Calculated properties

At the r2SCAN+D3(BJ)-ATM level, orthorhombic Ti₂Pd₂GeSi [Pmc2₁] (remark: doubtful: it includes the strain energy of another functional's geometry) shows a formation energy per atom of -0.83 eV per atom.
According to DFT (PBEsol), trigonal Mg₃Cd₃S₄Se₂ [P3m1] (+3% (0001) biaxial strain) has a calculated band gap of 1.40 eV.
At the PBEsol+D3(BJ)-ATM level, hexagonal VZnGa [P6₃/mmc] (at p = 1.5 GPa) shows a calculated band gap of 0.00 eV.
According to MACE-MPA-0+D3(BJ) (machine-learned potential), cubic Kr [Fm3̄m] (+2% (111) biaxial strain) has a cell volume per atom of 49.6 Å^3/atom.
According to TASK, rhombohedral BiAlBr₆ [R3̄] has a conduction-band effective mass of 0.91 mₑ.
According to DFT (LDA), tetragonal Cs₂CuCl₃Br [I4mm] has a formation energy per atom of -1.70 eV per atom.
At the DFT (PBEsol) level, monoclinic LiAgSiSSe₂ [P2₁] shows a cell volume per atom of 21.9 Å^3/atom.
At the DFT (r2SCAN) level, LaNiSb [P63/mmc] (+1.2% biaxial strain in the (10-10) plane) shows a c lattice constant of 8.622 angstrom, a density of 7.345 g/cm^3, an average nearest-neighbor distance of 2.778 angstrom, a minimum first-shell distance around Sb of 2.536 angstrom, a maximum first-shell bond length around antimony of 2.541 angstrom and a perpendicular strain ε_⊥ along the (101̄0) normal of -1.250 %. In the lab, unstrained LaNiSb (P63/mmc) shows a = 4.406, c = 8.396 Å (X-ray powder diffraction).
According to r2SCAN+rVV10, triclinic C₁₂H₄I₄Se₂S₄ [P1̄] has a lattice parameter a of 7.383 angstrom, a b of 8.353 angstrom, a c lattice constant of 8.865 angstrom, a density of 3.436 g/cm^3, an average nearest-neighbor distance of 1.496 angstrom and a minimum first-shell distance around S of 1.711 angstrom.
At the PBEsol+DMFT level, Fe6InSb [P4/mmm] shows a calculated band gap of 0.00 eV.
According to MACE-MPA-0 (machine-learned potential), orthorhombic Ga₂SiSe [Aem2] has a cell volume per atom of 23.6 Å^3/atom.
According to SCAN+rVV10, rhombohedral Mg₄RhHg₂Ag [R3̄m] (remark: doubtful: it includes the strain energy of another functional's geometry) has a formation energy per atom of -0.39 eV per atom.
According to hybrid DFT (HSE06), Cs4BiSbO5 [Cm] has a calculated band gap of 3.82 eV.
According to MACE-MPA-0 (machine-learned potential), orthorhombic TaCu₅ [Cmmm] (same cell size and shape as TaRh₅) has a K_0 of 83 GPa.
At the DFT (PBEsol) level, tetragonal scheelite BiVO₄ (+1.6% (001) biaxial strain) shows a cell volume per atom of 12.8 Å^3/atom. In the lab, unstrained BiVO4 (Pbcn) shows a volume of 13.44 Å³/atom (diffraction).
At the optB88-vdW level, tetragonal ZrTiMoPd [P4mm] shows a calculated band gap of 0.00 eV.
According to EAM (force field), trigonal Au₇Ni₂ [P3̄1m] has a minimum optical phonon frequency ω_min at the Γ point (imaginary modes negative) of 44.51 cm^-1.
According to hybrid DFT (HSE06), tetragonal Ba₂RuFeO₆ [P4/mmm] (ordered P4/mmm structure with 33% unlike-atom pairs) has a largest local spin magnetic moment μ_spin of 4.096 Bohr magnetons.
According to DFT (PBEsol), Rh2CoBi [I4/mmm] (spins parallel) has a calculated band gap of 0.00 eV.
At the DFT (PBEsol) level, thortveitite-type Mg₂As₂O₇ shows a photon energy at which the absorption coefficient reaches 10 μm⁻¹ of 4.490 eV, an optical reflectivity at a wavelength of 589 nm of 9.775 %, a n(589 nm) of 1.910, an extinction coefficient k at 589 nm of 0.000, a n(193 nm) of 1.935 and an extinction coefficient k at 193 nm of 0.431.
At the hybrid DFT (HSE06) level, orthorhombic YHfNO₂ [I2₁2₁2₁] shows a calculated band gap of 3.65 eV.
At the hybrid DFT (HSE06) level, trigonal MnCo₂Pd [P3m1] shows an electronic density of states near the Fermi level (within about 0.2 eV) of 0.275 states/eV per atom, a spin polarization near the Fermi level of -15.93 % and a largest local spin magnetic moment μ_spin of 3.976 Bohr magnetons.
At the hybrid DFT (HSE06) level, monoclinic Ir₂NiAg₃ [C2/m] shows a cell volume per atom of 15.0 Å^3/atom.
At the HSE06+D3 level, C14H8S2 [P21/c] (at 4 GPa) shows a conduction-band effective mass of 1.35 mₑ.
According to DFT (PBEsol), GaHfZr2N4 [P2/m] (on the lattice of ScHfZr2N4) has a calculated band gap of 0.00 eV.
According to DFT (PBEsol), monoclinic SrTaH₇ [P2₁/m] has a formation energy per atom of -0.20 eV per atom.
According to CHGNet 0.3.0 (machine-learned potential), V5Mo3 [P4/mmm] (+1.2% uniaxial strain along [001]) has a cell volume per atom of 14.2 Å^3/atom.
At the HSE12s level, triclinic C₇H₆N₄Se₃ [P1̄] shows a calculated band gap of 2.48 eV.
According to HSE06+D3, monoclinic C₂HgN₂Se₂ [P2₁/c] has a calculated band gap of 3.33 eV.
At the DFT (r2SCAN) level, tetragonal V₅Se₄ [I4/m] (+2.25% (001) biaxial strain) shows a perpendicular strain ε_⊥ along the (001) normal of -1.432 %.
At the hybrid DFT (HSE06) level, trigonal BaMg₂P₂O₈ [P3̄] (biaxially strained by -3% in the (0001) plane, cell otherwise fixed) shows a calculated minimum direct band gap of 6.921 eV, an energy difference ΔE with respect to the unstrained lattice of 16.96 meV/atom and an average of the two in-plane principal stresses (tension taken as positive) of -5.919 GPa.
At the DFT (LDA) level, TlMgBiI6 [P312] shows a calculated minimum direct band gap of 2.449 eV.